DFT results

- trigonal Ca7 Li2 Mg12 P12 S2 (space group P3m1), gap: G0W0, wavelength: 589, thickness: 500: r²SCAN with independent particles and G0W0's gap, at long wavelengths static refractive index in the independent-particle approximation 2.45, independent-particle birefringence Δn in the long-wavelength limit 0.029
- monoclinic K2 O5 Ti2 (space group C2/m), gap: HSE06, wavelength: 589, thickness: 500: r²SCAN with independent particles and HSE06's gap, at long wavelengths static refractive index in the independent-particle approximation 1.83, independent-particle birefringence Δn in the long-wavelength limit 0.132
- layered LiNbO2, gap: G0W0, wavelength: 1550, thickness: 500: r²SCAN with independent particles and G0W0's gap, at long wavelengths static refractive index in the independent-particle approximation 2.78, independent-particle birefringence Δn in the long-wavelength limit 0.947
- orthorhombic Cd17 Ge2 Te17 (space group Pmm2), gap: HSE06, wavelength: 589, thickness: 500: r²SCAN+rVV10 with independent particles and HSE06's gap, at long wavelengths static refractive index in the independent-particle approximation 2.82, independent-particle birefringence Δn in the long-wavelength limit 0.046
- monoclinic Cu1 O1 (space group C2/c), gap: own, wavelength: 589, thickness: 30: r²SCAN+U with independent particles and r²SCAN+U's gap, at long wavelengths static refractive index in the independent-particle approximation 2.74, independent-particle birefringence Δn in the long-wavelength limit 0.519; vs experiment: Cu1 O1 (tenorite, C2/c): refractive index = 2.63 (at 589 nm, single value given for biaxial crystal), size of the birefringence = 0.54 (single crystal)
- PtS2 (space group R-3m), gap: HSE06, wavelength: 589, thickness: 500: r²SCAN with independent particles and HSE06's gap, at long wavelengths static refractive index in the independent-particle approximation 3.42, independent-particle birefringence Δn in the long-wavelength limit 0.549
- hexagonal Nb3 O6 Sc1 (space group P6_322), gap: own, wavelength: 1550, thickness: 500: r²SCAN with independent particles and r²SCANh's gap, at long wavelengths static refractive index in the independent-particle approximation 2.92, independent-particle birefringence Δn in the long-wavelength limit 0.855
- zircon-type NbBO4, gap: HSE06, wavelength: 400, thickness: 500: r²SCAN with independent particles and HSE06's gap, at long wavelengths static refractive index in the independent-particle approximation 2.23, independent-particle birefringence Δn in the long-wavelength limit 0.075
- orthorhombic Mo1 Nb1 O4 (space group P2_12_12_1), gap: own, wavelength: 589, thickness: 30: r²SCAN+U with independent particles and r²SCAN+U's gap, at long wavelengths static refractive index in the independent-particle approximation 2.58, independent-particle birefringence Δn in the long-wavelength limit 0.068
- tetragonal Fe3 O4 (space group P4_1), gap: own, wavelength: 700, thickness: 300: r²SCAN+U with independent particles and r²SCAN+U's gap, at long wavelengths static refractive index in the independent-particle approximation 2.49, independent-particle birefringence Δn in the long-wavelength limit 0.037; vs experiment: Fe3 O4 (magnetite, Fd-3m): refractive index = 2.42 (visible)
- high-pressure delta-V2O5, gap: HSE06, wavelength: 248, thickness: 500: r²SCAN+U with independent particles and HSE06's gap, at long wavelengths static refractive index in the independent-particle approximation 2.72, independent-particle birefringence Δn in the long-wavelength limit 0.443; vs experiment: V2O5 (Pmmn): refractive index = 2.42
- triclinic B16 Cs2 F24 N16 Si3 Sn5 (space group P1), gap: HSE06, wavelength: 589, thickness: 500: r²SCAN with independent particles and HSE06's gap, at long wavelengths static refractive index in the independent-particle approximation 1.60, independent-particle birefringence Δn in the long-wavelength limit 0.139
- tetragonal Ge1 Li1 N4 Ta1 Zn1 (space group I-4), gap: HSE06, wavelength: 589, thickness: 500: r²SCAN with independent particles and HSE06's gap, at long wavelengths static refractive index in the independent-particle approximation 2.33, independent-particle birefringence Δn in the long-wavelength limit 0.118
- orthorhombic Cd6 Cs6 Te11 (space group Pmc2_1), gap: HSE06, wavelength: 589, thickness: 500: r²SCAN+rVV10 with independent particles and HSE06's gap, at long wavelengths static refractive index in the independent-particle approximation 2.44, independent-particle birefringence Δn in the long-wavelength limit 0.293
- monoclinic Cu3 Hf2 Li5 O12 Ti2 (space group C2), gap: HSE06, wavelength: 589, thickness: 500: r²SCAN with independent particles and HSE06's gap, at long wavelengths static refractive index in the independent-particle approximation 2.15, independent-particle birefringence Δn in the long-wavelength limit 0.119
- beta-BiFeO3 (space group Pnma), gap: HSE06, wavelength: 496, thickness: 200: r²SCAN+U with independent particles and HSE06's gap, at long wavelengths static refractive index in the independent-particle approximation 2.59, independent-particle birefringence Δn in the long-wavelength limit 0.036; vs experiment: BiFeO3 (R3c): refractive index = 3.22 (at 600 nm, 298 K, polycrystalline film, spectroscopic ellipsometry); BiFeO3 (R3c): size of the birefringence = 0.34 (at 550 nm, optically negative, 297 K, retardation measured on an oblique cut)
- TiVO3 (space group R-3), gap: HSE06, wavelength: 589, thickness: 500: r²SCAN+U with independent particles and HSE06's gap, at long wavelengths static refractive index in the independent-particle approximation 2.79, independent-particle birefringence Δn in the long-wavelength limit 0.112
- monoclinic ordered Sn0.125Ge0.875B3 (space group Cm), gap: HSE06, wavelength: 589, thickness: 500: r²SCAN with independent particles and HSE06's gap, at long wavelengths static refractive index in the independent-particle approximation 3.21, independent-particle birefringence Δn in the long-wavelength limit 0.404
- orthorhombic Ge1 S1 (space group Cmcm), gap: HSE06, wavelength: 589, thickness: 500: r²SCAN+D4 with independent particles and HSE06's gap, at long wavelengths static refractive index in the independent-particle approximation 3.02, independent-particle birefringence Δn in the long-wavelength limit 0.828; vs experiment: Ge1 S1 (Pnma): refractive index = 3.267 (at 589 nm)
- monoclinic Ca1 La2 O9 Ti2 Zn1 (space group P2_1/c), gap: HSE06, wavelength: 589, thickness: 500: r²SCAN with independent particles and HSE06's gap, at long wavelengths static refractive index in the independent-particle approximation 2.16, independent-particle birefringence Δn in the long-wavelength limit 0.012
- KB3S5 (space group C2), gap: HSE06, wavelength: 589, thickness: 500: r²SCAN with independent particles and HSE06's gap, at long wavelengths static refractive index in the independent-particle approximation 2.10, independent-particle birefringence Δn in the long-wavelength limit 0.416